When Nb2TaN3 [Amm2] is calculated with HSE12s, the average DOS within approximately ±0.2 eV of the Fermi level is 0.026 states/eV per atom.
When ZrCr2 [Fd-3m] (on the lattice of NbCr2) is calculated with OFR2, the average DOS within approximately ±0.2 eV of the Fermi level is 0.643 states/eV per atom and the largest atomic spin magnetic moment is 0.000 Bohr magnetons.
We ran r2SCAN meta-GGA on HfTiZr2N4 [P3m1] and found that its average DOS within approximately ±0.2 eV of the Fermi level is 0.284 states/eV per atom.
We ran OFR2 on Zr2S [P63/mmc] (-0.75% uniaxial strain along [0001]) and found that its average DOS within approximately ±0.2 eV of the Fermi level is 0.396 states/eV per atom, its total energy per atom referenced to zero strain is 0.727 meV per atom and its stress along the uniaxial loading direction (positive for tension) is -1.632 GPa.
When PtVS3Te [P3m1] (on the lattice of SnPtS3Te) is calculated with rVV10, the average DOS within approximately ±0.2 eV of the Fermi level is 0.458 states/eV per atom, the spin polarization ratio near the Fermi energy is 82.02 % and the largest atomic spin magnetic moment is 1.352 Bohr magnetons.
When Ru2IrNb3 [P4/mmm] is calculated with r2SCAN meta-GGA, the average DOS within approximately ±0.2 eV of the Fermi level is 0.774 states/eV per atom.
When SnNi8 [I4/mmm] (-1.5% biaxial strain in the (001) plane) is calculated with HSE03, the average DOS within approximately ±0.2 eV of the Fermi level is 0.354 states/eV per atom, the spin polarization ratio near the Fermi energy is -22.52 % and the largest atomic spin magnetic moment is 0.830 Bohr magnetons.
When Ni2PdHfGe2 [P4mm] is calculated with WC, the average DOS within approximately ±0.2 eV of the Fermi level is 1.027 states/eV per atom.
We ran HSE12 on GaV4SiN2 [P-6m2] and found that its average DOS within approximately ±0.2 eV of the Fermi level is 0.545 states/eV per atom.
When AuAs [P-3m1] (on the lattice of PtAs) is calculated with GGA-PBEsol, the average DOS within approximately ±0.2 eV of the Fermi level is 0.366 states/eV per atom, the Fermi velocity averaged over the Fermi surface is 8.592 10⁵ m/s, the orientationally averaged unscreened plasma frequency is 6.922 eV, the intraband plasma frequency ωp (E ∥ ab) is 7.296 eV, the c-axis unscreened plasma energy is 6.108 eV and the direction-averaged ρλ is 10.95 10⁻¹⁶ Ω m².
We ran HSE06 hybrid DFT on InCu4Mn [F-43m] and found that its average DOS within approximately ±0.2 eV of the Fermi level is 0.310 states/eV per atom, its spin polarization ratio near the Fermi energy is 13.53 % and its largest atomic spin magnetic moment is 4.553 Bohr magnetons. Experiment gives InCu4Mn (P63mc) an ordered moment of 4.5 μB (for Mn, at 22 K, by neutron diffraction).
We ran rVV10 on Cu5Ga [Cmmm] and found that its average DOS within approximately ±0.2 eV of the Fermi level is 0.311 states/eV per atom.
When ScAu2AgGa2 [P-3m1] (on the lattice of YAu2AgGa2) is calculated with r2SCAN+D3(BJ)+SOC, the average DOS within approximately ±0.2 eV of the Fermi level is 0.447 states/eV per atom.
We ran r2SCAN+D4 on Si3C2 [Cm] and found that its average DOS within approximately ±0.2 eV of the Fermi level is 0.133 states/eV per atom.
We ran revTPSS on AlCuCo2 [Fm-3m] (on the lattice of Rh2CuAl) and found that its average DOS within approximately ±0.2 eV of the Fermi level is 1.407 states/eV per atom, its Fermi velocity averaged over the Fermi surface is 2.311 10⁵ m/s, its spin polarization ratio near the Fermi energy is -61.69 % and its largest atomic spin magnetic moment is 1.087 Bohr magnetons.
When W2VS5Te [Cm] is calculated with DFT-LDA, the average DOS within approximately ±0.2 eV of the Fermi level is 0.431 states/eV per atom and the largest atomic spin magnetic moment is 0.000 Bohr magnetons.
We ran DFT-LDA on W2ZrS2Se4 [P-3m1] and found that its average DOS within approximately ±0.2 eV of the Fermi level is 0.324 states/eV per atom.
We ran HSE03 on ZnSnCaSb2 [Cmc21] and found that its average DOS within approximately ±0.2 eV of the Fermi level is 0.090 states/eV per atom.
We ran HSE06 hybrid DFT on Cu2ZrAs2 [P-3m1] and found that its average DOS within approximately ±0.2 eV of the Fermi level is 0.110 states/eV per atom.
When Zr3Sn [I4/mmm] is calculated with r2SCAN+rVV10, the average DOS within approximately ±0.2 eV of the Fermi level is 0.882 states/eV per atom and the Fermi velocity averaged over the Fermi surface is 3.524 10⁵ m/s.
When Pt7CuGe2 [Cm] is calculated with GGA-PBEsol (remark: doubtful), the average DOS within approximately ±0.2 eV of the Fermi level is 0.506 states/eV per atom.
When AlGa2Mn3 [Cmmm] (+1.5% shear strain between [010] and [001]) is calculated with DFT-LDA, the average DOS within approximately ±0.2 eV of the Fermi level is 0.549 states/eV per atom, the spin polarization ratio near the Fermi energy is -29.64 % and the largest atomic spin magnetic moment is 2.385 Bohr magnetons.
When gamma-Nb4N3 [I4/mmm] is calculated with optB88-vdW, the average DOS within approximately ±0.2 eV of the Fermi level is 0.413 states/eV per atom.
We ran DFT-LDA on InPt5 [P-62m] and found that its average DOS within approximately ±0.2 eV of the Fermi level is 1.058 states/eV per atom.
When MgRh2NiC [P4/mmm] is calculated with GGA-PBEsol, the average DOS within approximately ±0.2 eV of the Fermi level is 0.253 states/eV per atom, the GH is 101.9 GPa, the Young's modulus (Voigt–Reuss–Hill average) is 264.1 GPa, the elastic stiffness constant C11 is 421.9 GPa, the elastic stiffness constant C12 is 133.2 GPa and the elastic stiffness constant C13 is 121.5 GPa.
We ran OFR2 on ZnCuHf4 [P4/mmm] and found that its average DOS within approximately ±0.2 eV of the Fermi level is 0.661 states/eV per atom.
When InTiY2N [P4/mmm] (on the lattice of Y2HfInN) is calculated with GGA-PBEsol, the average DOS within approximately ±0.2 eV of the Fermi level is 0.671 states/eV per atom, the spin polarization ratio near the Fermi energy is 26.10 %, the largest atomic spin magnetic moment is 0.604 Bohr magnetons, the orientationally averaged unscreened plasma frequency is 2.835 eV, the intraband plasma frequency ωp (E ∥ ab) is 2.743 eV and the c-axis unscreened plasma energy is 3.011 eV.
We ran TPSS on CoIrW2 [I4/mmm] and found that its average DOS within approximately ±0.2 eV of the Fermi level is 0.487 states/eV per atom and its Fermi velocity averaged over the Fermi surface is 6.476 10⁵ m/s.
We ran HSEsol on ordered Zn0.5Cd0.5Se [P4/mmm] and found that its average DOS within approximately ±0.2 eV of the Fermi level is 0.195 states/eV per atom and its Fermi velocity averaged over the Fermi surface is 3.446 10⁵ m/s.
We ran r2SCAN+D3(BJ) on Mo3ZrN2 [Amm2] and found that its average DOS within approximately ±0.2 eV of the Fermi level is 0.580 states/eV per atom.
We ran DFT-LDA on ZnPt2ScLa [I-4m2] (-3% biaxial strain in the (001) plane) and found that its average DOS within approximately ±0.2 eV of the Fermi level is 0.686 states/eV per atom.
We ran r2SCAN meta-GGA on Sn2Ir2Ba [I4/mmm] and found that its average DOS within approximately ±0.2 eV of the Fermi level is 0.285 states/eV per atom.